Simulation summary

Compound  Symmetry  Case  measured  Functional  Remark  Result
Fe3Co2Mn  P4/mmm  -  -  DFT (LDA)  -  mean density of states in a window of roughly ±0.2 eV centred on E<sub>F</sub> 1.036 states/eV per atom; degree of spin polarisation around E<sub>F</sub> 7.52 %; largest single-site spin moment (m<sub>max</sub>) 2.690 μB
ZrTiInN  P-6m2  -  -  MACE-MPA-0 (machine-learned potential)  -  volume 16.0 A^3/atom
BiSn<sub>2</sub>Au<sub>7</sub>Ag<sub>2</sub>  P3m1  -  -  DFT-PBE  -  volume 20.2 A^3/atom
WNbS2Se2  P-6m2  -  -  GFN1-xTB (tight binding)  -  mean density of states in a window of roughly ±0.2 eV centred on E<sub>F</sub> 0.822 states/eV per atom
cubic tungstia  -  -  WO3 (P21/c): volume 13.24 Å³/atom (diffraction)  rev-vdW-DF2  -  volume 13.7 A^3/atom
sulvanite-type copper niobium sulfide  -  -  -  DFT (LDA)  -  CBM effective mass 1.21 m_0
B2 RhFe  Pm-3m  -  saturation moment per atom 1.85 μB (CsCl-type, polycrystal, 52.0 at.% Rh; high-temperature ferromagnetic phase, extrapolated to 0 K, magnetization)  AM05  -  net spin moment 2.11 μB/atom
MoW<sub>3</sub>O<sub>12</sub>  P4mm  -  -  HSE06@PBE  -  calculated E<sub>g</sub>^dir 1.815 eV
TiNbCN  R3m  -  -  DFT-PBEsol  -  mean density of states in a window of roughly ±0.2 eV centred on E<sub>F</sub> 0.340 states/eV per atom; mean Fermi speed 6.435 10⁵ m/s
Mo<sub>2</sub>W<sub>2</sub>S<sub>7</sub>Se  Pm  -  -  PBE+D3(BJ)  -  calculated E<sub>gap</sub> 0.80 eV
In<sub>8</sub>CuAg<sub>3</sub>  C222  -0.8% uniaxial strain parallel to [100]  -  PBE+D3(BJ)  -  mean density of states in a window of roughly ±0.4 eV centred on E<sub>F</sub> 0.373 states/eV per atom
MnKRbF<sub>5</sub>  C2/m  -  -  DFT-r2SCAN  -  largest single-site spin moment (m<sub>max</sub>) 3.760 μB
Ni<sub>2</sub>Hf<sub>3</sub>Si<sub>3</sub>  Cmcm  (100) in-plane biaxial strain of +3.6%, no out-of-plane cell relaxation  -  PET-MAD-S 1.6 (machine-learned potential)  -  E<sub>strained</sub> − E<sub>unstrained</sub> 37.43 meV/atom; average of the two in-plane principal stresses (tension taken as positive) 10.34 GPa
GeBiGa<sub>3</sub>Te<sub>7</sub>  P3m1  (0001) plane strained biaxially by +1.5%  -  r2SCAN+rVV10  -  volume 29.1 A^3/atom
wurtzite SiGe  -  -1.2% uniaxial strain parallel to [0001]  -  DFT-r2SCAN  -  calculated E<sub>g</sub>^dir 0.670 eV
SnHfPb<sub>2</sub>O<sub>6</sub>  P4/mmm  -  -  MACE-MPA-0 (machine-learned potential)  -  G<sub>Hill</sub> 79.31 GPa; isotropic Young's modulus in the Voigt–Reuss–Hill (VRH) scheme 203.9 GPa; second-order elastic constant C<sub>11</sub> 265.8 GPa; second-order elastic constant C<sub>12</sub> 119.1 GPa; second-order elastic constant C<sub>13</sub> 94.68 GPa; second-order elastic constant C<sub>33</sub> 277.8 GPa
PbGeO<sub>2</sub>  -  two-dimensional crystal  -  DFT-PBE  -  a 5.097 Å; lattice constant b 5.262 Å; nearest-neighbor distance averaged over all atoms 2.002 Å; z<sub>max</sub> − z<sub>min</sub> of the atomic positions 2.721 Å
Zr3TiO8  I-42m  -  -  GW (G0W0@PBE)  -  calculated E<sub>g</sub>^dir 5.212 eV
SnGaBaH  P3m1  -  -  DFT-HSE06  -  calculated E<sub>g</sub>^dir 0.691 eV
hcp nickel  -  -  Ni (fcc, Fm-3m): saturation moment per atom 0.61 μB (298 K)  MS2  -  net spin moment 0.71 μB/atom
MoW<sub>3</sub>S<sub>4</sub>Se<sub>4</sub>  Cm  (100) plane strained biaxially by -1.6%  -  SevenNet-l3i5+D3(BJ) (machine-learned potential)  -  E<sub>strained</sub> − E<sub>unstrained</sub> 6.950 meV/atom; average of the two in-plane principal stresses (tension taken as positive) -3.812 GPa
HgMg<sub>3</sub>O<sub>4</sub>  Cmmm  -  -  PBE+D3(BJ)  doubtful  harmonic mean of the directional hole effective masses 0.965 m_0
BiSb<sub>3</sub>Te<sub>6</sub>  R3m  (0001) plane strained biaxially by -1%  -  PBE+D3(BJ)  -  ε<sub>zz</sub> (z normal to the (0001) plane) 1.086 %
Ni<sub>4</sub>YB  P6/mmm  (10-10) plane strained biaxially by +2.4%  unstrained Ni4YB (P6/mmm): band gap 0 eV (a metal, no gap)  DFT (LDA)  -  calculated E<sub>gap</sub> 0.00 eV